First-principles data

| crystal | symmetry | case | expt. | functional | remark | result |
|---|---|---|---|---|---|---|
| calcium pyrovanadate (Ca2V2O7) | P21/c | - | - | r2SCAN+U | - | V/N 14.8 Å3/atom |
| rock-salt thorium mononitride | Fm-3m | - | - | r2SCAN, from the Fermi surface | - | average Drude plasma frequency 6.70 eV |
| Li2NiPt3 intermetallic | P-62m | (10-11)-oriented surface | - | r²SCAN | - | E_vac − E_F 3.94 eV |
| KErO2 | R-3m | (10-14) surface | - | r²SCAN | 4f levels left out | VBM depth below vacuum 4.07 eV |
| NaP4N7 | C2/c | - | - | r2SCAN+rVV10 | - | shear modulus of elasticity 85 GPa; elastic modulus 206 GPa |
| iridium zinc boride Ir6Zn2B | Fm-3m | - | - | r²SCAN | - | theoretical E_g 0.00 eV |
| antimony(III) oxyfluoride (SbOF) | P21/c | (100)-oriented surface | - | r2SCAN+rVV10 | - | VBM depth below vacuum 7.50 eV |
| potassium magnesium bismuth selenide KMg2BiSe | P21/c | - | - | r2SCAN+rVV10 | - | shear modulus of elasticity 15 GPa; elastic modulus 38 GPa |
| Ge9O3N10 | P63 | - | - | r²SCAN | - | total magnetic moment per atom 0.00 μB/atom |
| potassium iron phosphide KFe2P2 | I4/mmm | - | - | r²SCAN | - | shear modulus of elasticity 29 GPa; elastic modulus 70 GPa |
| K2Mg2Zn15 | R-3m | (11-23) surface | - | r²SCAN | - | E_surf 0.63 J m-2 |
| BaIr2Sn2 | P4/nmm | gap: HSE06 | - | Meep, on r2SCAN | - | mask's best-focus shift between two pitches 6.0 nm; photomask dense-line image contrast 97.9 % |
| ordered In0.5Al0.5P | I212121 | - | - | r²SCAN | - | V/N 22.9 Å3/atom |
| AgZn3 intermetallic | P63/mmc | (0001)-oriented surface | - | r²SCAN | - | E_vac − E_F 4.60 eV |
| titanium manganese iron silicide Ti7MnFe16Si8 | I4mm | (112)-oriented surface | - | r²SCAN | - | E_surf 2.60 J m-2 |
| Fe4Ni5Zn intermetallic | P4/m | - | - | r²SCAN | - | V/N 11.3 Å3/atom |
| NaAu4Ga2 intermetallic | P21/c | - | - | r2SCAN+rVV10 | - | max. eigenvalue of the ω_p tensor 4.15 eV; ħω_p,max − ħω_p,min 0.85 eV |
| LiBe5NOF12 | Cm | (11-1)-oriented surface | - | r2SCAN+rVV10 | may be polar | E_surf 0.29 J m-2 |
| thallium lanthanum sulfide TlLaS2 | R-3m | start: r²SCAN | - | G₀W₀@r2SCAN | - | lowest direct r2SCAN+G0W0 bandgap 3.47 eV; difference between the direct and fundamental band gaps (G0W0 from r2SCAN) 0.53 eV |
| vanadium molybdenum oxide V2Mo2O11 | P-1 | - | - | Meep, on r2SCAN+U with the gap of HSE06 | - | WGP ER (λ = 248 nm) 45.4 dB; wire-grid transmittance T at λ = 248 nm 40 % |
| double perovskite La2NiRuO6 | - | - | - | r²SCAN | - | bulk elastic modulus 168 GPa |
| In6Sn5 intermetallic | I4/mmm | - | - | r²SCAN | - | total magnetic moment per atom 0.00 μB/atom |
| ruthenium iridium oxide RuIr2O6 | P42/mnm | (103)-oriented surface | - | r²SCAN | - | E_vac − E_F 5.32 eV |
| hafnium iridium hydride HfIr3H | P4/mmm | - | - | r²SCAN | - | bulk elastic modulus 294 GPa |
| La16As2O16Te3Se2 | Immm | - | - | r2SCAN+rVV10 | - | energy above the convex hull of competing phases 27 meV atom⁻¹ |
| tungsten disilicide (WSi2) | C222 | - | - | Boltzmann transport with scattering in proportion to the density of states (r2SCAN's bands fitted to HSE06's, with spin-orbit coupling) | - | thermopower of the undoped material at 600 K with DOS-proportional scattering -57 uV/K; Seebeck coefficient α with DOS-proportional scattering at an n-type carrier density of 10²⁰ cm⁻³ and 600 K -71 uV/K; p-type Seebeck coefficient S (10²⁰ cm⁻³, 600 K, DOS-proportional scattering) 7 uV/K |
| TlBa2Cd2V3O12 | I41/acd | temperature: 300 | - | r²SCAN | - | r2SCAN BTE lattice thermal conductivity along c at 300 K 1.29 W/m-K |
| lithium silver telluride Li2Ag4Te3 | P2/c | - | - | Meep, on r2SCAN+D4 with the gap of HSE06 | - | WGP ER (λ = 248 nm) 39.6 dB; wire-grid transmittance T at λ = 248 nm 41 % |
| Na4Ca(CN2)3 | Im-3m | - | - | r²SCAN | without LO-TO splitting | highest optical phonon frequency at Γ 2059 cm-1 |
| ReB2-type ruthenium diboride | P63/mmc | - | - | HSE06+D3 | - | total magnetic moment per atom 0.00 μB/atom |
| tin monosulfide (SnS) | P213 | - | SnS (orthorhombic): refractive index 3.6 (single crystal, infrared, extrapolated to zero wavelength, excluding lattice and free-carrier parts, infrared reflection) | HSE06, on the structure from r2SCAN+rVV10, of the electrons alone, at long wavelengths | - | birefringence at the HSE06 level 0.000; n (HSE06) 3.016 |
| ordered GeSe0.5S0.5 | Pmc21 | - | GeSe0.5S0.5 (alloy, Pnma): smallest direct gap 1.38 eV (polarised absorption and photoreflectance), band gap 1.28 eV (optical absorption) | HSE06 | - | theoretical minimum direct band gap 1.70 eV; theoretical E_g (with SOC) 1.37 eV |